Calculated properties

According to DFT-PBE, WMoCSi (Pmm2) ((100) biaxial strain ε_∥ = +0.5%, ordered-cell indexing) has an a of 2.934 Å, a unit-cell edge length b of 3.075 Å and a c-axis lattice parameter of 5.801 Å.
At the DFT-PBEsol level, Pb replacing Cu (site 1 of 2) in Cu2InGaSe4 (I-4) (1 of 8 replaced) shows an a of 5.771 Å, a c-axis lattice parameter of 11.47 Å, a doped-site bond distance d_avg, averaged over the 4 nearest neighbours of 2.866 Å and an atomic volume change ΔΩ/Ω_0 of 5.110 %.
At the DFT-PBE level, Si replacing B in KBBF (KBe2BO3F2) (R32) (1 of 4 replaced) shows an a of 4.505 Å, a c-axis lattice parameter of 19.68 Å, a doped-site bond distance d_avg, averaged over the 3 nearest neighbours of 1.642 Å and an atomic volume change ΔΩ/Ω_0 of 3.054 %.
According to DFT-PBEsol, vanadium replacing Ge in GeSi2O6 (C2) (1 of 4 replaced) has an a of 8.813 Å, a unit-cell edge length b of 4.934 Å, a c-axis lattice parameter of 5.510 Å, a doped-site bond distance d_avg, averaged over the 4 nearest neighbours of 1.776 Å and an atomic volume change ΔΩ/Ω_0 of 1.745 %.
According to DFT-PBEsol, FeCoNi (I4mm) has an a of 2.454 Å, a c-axis lattice parameter of 10.62 Å, a density ρ of 9.009 g/cm³, a nearest-neighbor distance averaged over all atoms of 2.449 Å and a minimum distance between any two atoms of 2.447 Å.
According to DFT-PBEsol, Cu replacing Fe in LuFe2 (Fd-3m) (1 of 16 replaced) has an a of 7.034 Å, a doped-site bond distance d_avg, averaged over the 6 nearest neighbours of 2.537 Å and an atomic volume change ΔΩ/Ω_0 of 1.037 %.
According to DFT-PBE, Hf2CrN3 (P-3m1) has an a of 3.166 Å, a c-axis lattice parameter of 7.383 Å, a density ρ of 11.69 g/cm³, a nearest-neighbor distance averaged over all atoms of 2.182 Å and a minimum distance between any two atoms of 2.132 Å.
At the DFT-PBE level, ZrTi3N4 (R-3m) shows an a of 3.068 Å, a c-axis lattice parameter of 30.08 Å, a density ρ of 5.909 g/cm³, a nearest-neighbor distance averaged over all atoms of 2.154 Å and a minimum distance between any two atoms of 2.136 Å.
At the DFT-PBEsol level, Li replacing Ni in rock-salt NiO (25% Li doping) (remark: not the ground state; doubtful) shows an a of 4.016 Å and an atomic volume change ΔΩ/Ω_0 of -5.761 %.
At the DFT-r2SCAN level, cubic SrTiO3 (Pm-3m) shows an a of 3.907 Å, a density ρ of 5.109 g/cm³, a nearest-neighbor distance averaged over all atoms of 2.115 Å and an average distance from Sr to its 12 nearest neighbors of 2.763 Å. In the lab, SrTiO3 (Pm-3m) shows a = 3.905 Å (perovskite, 298 K, cubic or pseudocubic cell) and a density of 5.12 g/cm³ (293 K).
According to DFT-PBE, CsCl-type AuZn has an a of 3.187 Å, a density ρ of 13.46 g/cm³, a nearest-neighbor distance averaged over all atoms of 2.760 Å and an average distance from Au to its 8 nearest neighbors of 2.760 Å. When it is measured, a = 3.19 Å (diffraction).
At the DFT-PBEsol level, PdAg3 (P-6m2) shows an a of 2.815 Å, a c-axis lattice parameter of 9.359 Å, a density ρ of 11.12 g/cm³, a nearest-neighbor distance averaged over all atoms of 2.811 Å and a minimum distance between any two atoms of 2.809 Å.
At the DFT-PBE level, Pb5S2Se3 (C2/m) shows an a of 14.38 Å, a unit-cell edge length b of 4.338 Å, a c-axis lattice parameter of 10.62 Å, a density ρ of 7.697 g/cm³, a nearest-neighbor distance averaged over all atoms of 3.038 Å and a cell angle beta (conventional cell) of 119.5 degrees.
At the DFT-PBE level, BiAl3O6 (R3) shows an a of 5.142 Å and a c-axis lattice parameter of 13.57 Å.
At the DFT-PBEsol level, Si3Ge2Sn (P3m1) shows an a of 4.037 Å and a c-axis lattice parameter of 9.877 Å.
At the DFT-PBEsol level, In substituting for Ge in Ni2Ge (P63/mmc) (1 in 12) shows an a of 4.000 Å, a c-axis lattice parameter of 5.025 Å, a doped-site bond distance d_avg, averaged over the 11 nearest neighbours of 2.593 Å and an atomic volume change ΔΩ/Ω_0 of 1.499 %.
According to DFT-PBE, Si replacing Al in InAlGa2Sb4 (Pmm2) (1 of 4 replaced) has an a of 4.462 Å, a unit-cell edge length b of 8.979 Å, a c-axis lattice parameter of 6.341 Å, a doped-site bond distance d_avg, averaged over the 4 nearest neighbours of 2.661 Å and an atomic volume change ΔΩ/Ω_0 of 0.412 %.
At the DFT-PBEsol level, antifluorite Na2Se (Fm-3m) shows an a of 6.762 Å, a density ρ of 2.684 g/cm³, a nearest-neighbor distance averaged over all atoms of 2.928 Å and an average distance from Se to its 8 nearest neighbors of 2.928 Å. In the lab, it shows a = 6.823 Å (antifluorite) and a density of 2.5 g/cm³.
According to DFT-PBEsol, Ge substituting for P in chalcopyrite NaPN2 (I-42d) (1 in 8) has an a of 5.007 Å, a c-axis lattice parameter of 7.110 Å, a doped-site bond distance d_avg, averaged over the 4 nearest neighbours of 1.828 Å and an atomic volume change ΔΩ/Ω_0 of 3.070 %.
At the DFT-PBE level, ScAlN2 (Cm) shows an a of 17.61 Å, a unit-cell edge length b of 3.330 Å, a c-axis lattice parameter of 5.094 Å and a cell angle beta (conventional cell) of 90.11 degrees.
At the DFT-PBEsol level, wurtzite AlN shows an a of 3.121 Å, a c-axis lattice parameter of 4.996 Å, a density ρ of 3.231 g/cm³, a nearest-neighbor distance averaged over all atoms of 1.896 Å and a minimum distance between any two atoms of 1.896 Å. In experiments on AlN (P63mc), a = 3.114, c = 4.986 Å (2H) and the density is 3.26 g/cm³ (wurtzite, 300 K).
According to DFT-PBE, Ag replacing Cu in Heusler LuCu2In (Fm-3m) (6.25% Ag doping) has an a of 6.598 Å, a doped-site bond distance d_avg, averaged over the 8 nearest neighbours of 2.914 Å and an atomic volume change ΔΩ/Ω_0 of 1.187 %.
According to DFT-r2SCAN, V2CN (P4/mmm) has an a of 2.913 Å and a c-axis lattice parameter of 4.136 Å.
At the DFT-r2SCAN level, In3GaP4 (R3m) shows an a of 4.095 Å and a c-axis lattice parameter of 40.22 Å.
At the r2SCAN+rVV10 level, SnGeBi4Te8 (C2/m) shows an a of 28.24 Å, a unit-cell edge length b of 4.374 Å, a c-axis lattice parameter of 7.593 Å, a density ρ of 7.284 g/cm³, a nearest-neighbor distance averaged over all atoms of 3.045 Å and a cell angle beta (conventional cell) of 95.29 degrees.
At the DFT-r2SCAN level, Ti replacing W (site 2 of 2) in NbW2Mo2C5 (P3m1) (1 of 8 replaced) shows an a of 2.940 Å, a c-axis lattice parameter of 14.17 Å, a doped-site bond distance d_avg, averaged over the 6 nearest neighbours of 2.222 Å and an atomic volume change ΔΩ/Ω_0 of 0.104 %.
According to DFT-r2SCAN, BaTe2 (I4/mcm) has an a of 7.250 Å and a c-axis lattice parameter of 9.021 Å. Experiment gives BaTe2 (I4/mcm) a = 7.181, c = 8.898 Å (single crystal, single-crystal X-ray diffraction).
At the DFT-PBE level, In2PAs (P-4m2) shows an a of 4.292 Å, a c-axis lattice parameter of 6.085 Å, a density ρ of 4.970 g/cm³, a nearest-neighbor distance averaged over all atoms of 2.616 Å and an average distance from In to its 4 nearest neighbors of 2.631 Å.
At the DFT-r2SCAN level, SnSiGeO6 (P1) shows an a of 4.881 Å, a unit-cell edge length b of 5.184 Å and a c-axis lattice parameter of 5.748 Å.
According to DFT-PBEsol, Ge replacing Al (site 5 of 8) in Al4P3As (Pm) (6.25% Ge doping) has an a of 9.536 Å, a unit-cell edge length b of 3.931 Å, a c-axis lattice parameter of 9.553 Å, a doped-site bond distance d_avg, averaged over the 4 nearest neighbours of 2.420 Å and an atomic volume change ΔΩ/Ω_0 of -0.039 %.
At the DFT-PBEsol level, Hg replacing La in AuLaO2 (P6_3/mmc) (1 of 8 replaced) shows an a of 3.828 Å, a c-axis lattice parameter of 11.81 Å, a doped-site bond distance d_avg, averaged over the 6 nearest neighbours of 2.417 Å and an atomic volume change ΔΩ/Ω_0 of -0.867 %.
According to DFT-PBEsol, K2As2SnS6 (P-3) has an a of 6.667 Å and a c-axis lattice parameter of 7.228 Å. Measurements on it find a = 6.717, c = 7.204 Å (293 K, diffraction).